[PBE+U] orthorhombic KCo₄SbO₇ (space group Cmc2₁): maximum site-projected spin moment = 2.650 μB
[PET-OMat-S (machine-learned potential)] cubic SrSnO₃ (space group Pm-3m), in the SrTiO₃ lattice: minimum optical phonon frequency ω_min at the Γ point (imaginary modes negative) = 127.4 cm-1
[PBE] cubic Ba₂NbRuO₆ (space group Fm-3m): mass per unit volume = 6.943 g/cc, mean nearest-neighbour (NN) spacing = 2.190 Å, unit cell dimension a = 8.144 Å, average distance from the Nb site to its 6 nearest neighbors = 2.011 Å
[SevenNet-0 (machine-learned potential)] GeSb₂Te₄, sheet: minimum optical phonon frequency ω_min at the Γ point (imaginary modes negative) = 26.48 cm-1
[LDA] hexagonal NbMoS₂Se₂ (space group P-6m2) (remark: doubtful: it includes the strain energy of another functional's geometry): formation energy from the elements = -0.92 eV/atom
[MACE-MPA-0+D3(BJ) (machine-learned potential)] tetragonal ordered BaSe₀.₅S₀.₅ (space group P4/mmm), (001) in-plane biaxial strain of +3.6%: volume per atom = 36.5 Å³ per atom
[HSE06] trigonal Te (space group P3₁21): calculated lowest direct bandgap = 0.578 eV; vs experimental value: band gap = 0.34 eV (at 10 K, by optical absorption, on a single crystal)
[RPBE] monoclinic ordered Sn₁.₅GeSi₀.₅N₄ (space group Pm), under uniaxial strain of +1.5% in the [100] direction: calculated energy band gap = 0.93 eV
[Stillinger-Weber (force field)] wurtzite HgSe: B0 = 52 GPa; vs experimental value: HgSe (zinc blende, F-43m): bulk modulus = 51.6 GPa (high-pressure elastic constant measurement)
[RPBE] hexagonal Ba₃C (space group P6₃/mcm), (0001) in-plane biaxial strain of +0.5%: volume per atom = 45.9 Å³ per atom
[WC] rhombohedral PdCo₃ (space group R-3m), (0001) in-plane biaxial strain of -2.25%: N(E) within ~0.2 eV of EF = 1.110 states/eV per atom, average Fermi velocity = 3.046 10⁵ m/s, spin polarization near EF = -69.41 %, maximum site-projected spin moment = 1.786 μB
[PET-MAD-S 1.6 (machine-learned potential)] rhombohedral TaTi₄C₅ (space group R-3m), (0001) in-plane biaxial strain of -0.75%: volume per atom = 10.3 Å³ per atom
[rev-vdW-DF2] monoclinic NiPS₃ (space group C2/m), (001) in-plane biaxial strain of +1%: total magnetic moment per atom = 0.00 μB per atom
[PBE] NiO, sheet: N(E) within ~0.4 eV of EF = 0.892 states/eV per atom, spin polarization near EF = -34.77 %, maximum site-projected spin moment = 0.710 μB
[HSE06] monoclinic Cd₂HgF₆ (space group C2/c) (remark: doubtful: it includes the strain energy of another functional's geometry): total-energy difference E − E(ordered Immm) = -0.056 meV per atom
[MACE-MPA-0 (machine-learned potential)] tetragonal Ni₆InAs (space group P4/mmm), (100) in-plane biaxial strain of -1.2%: volume per atom = 12.2 Å³ per atom
[PBE0@PBE] ferroelectric orthorhombic ZrO₂, under uniaxial strain of +0.75% in the [001] direction: calculated energy band gap = 6.55 eV; vs experimental value: unstrained ZrO2 (phase not stated): band gap = 5.6 eV (nominal reported gap)
[PBE+D3] RbC8 (space group P6/mmm), -2% biaxial strain in the (0001) plane: calculated energy band gap = 0.00 eV; vs experimental value: unstrained RbC8 (phase not stated): band gap = 0 eV (a metal, no gap)
[LDA] hexagonal AgLaO₂ (space group P6₃/mmc): calculated energy band gap = 2.96 eV
[SevenNet-l3i5+D3(BJ) (machine-learned potential)] CsCl-type RbBr (space group Pm-3m), +2.25% uniaxial strain along [110]: elastic strain energy = 1.049 meV per atom, uniaxial stress (+ tensile, − compressive) = 0.419 GPa
[PBEsol] hexagonal VTaNb₂N₄ (space group P-6m2), 18% unlike-species pairs, P-6m2 ordering: N(E) within ~0.4 eV of EF = 0.185 states/eV per atom, energy measured from that of the P3m1 ordering with an unlike-pair fraction of 9% = 0.780 meV per atom
[PBEsol] LuScO3 (space group R3m): ε(0) = 17.2
[PBE] cubic FeNi (space group Pm-3m): N(E) within ~0.2 eV of EF = 1.603 states/eV per atom, average Fermi velocity = 2.640 10⁵ m/s, spin polarization near EF = -79.18 %, maximum site-projected spin moment = 2.809 μB; vs experimental value: Fe0.5Ni0.5 (alloy, Fm-3m): ordered moment = 2.54 μB (single crystal, for Fe, 300 K, disordered, neutron scattering)
[PBEsol] monoclinic ZrTaSiGe (space group Pm): average distance from the Ta site to its 7 nearest neighbors = 2.707 Å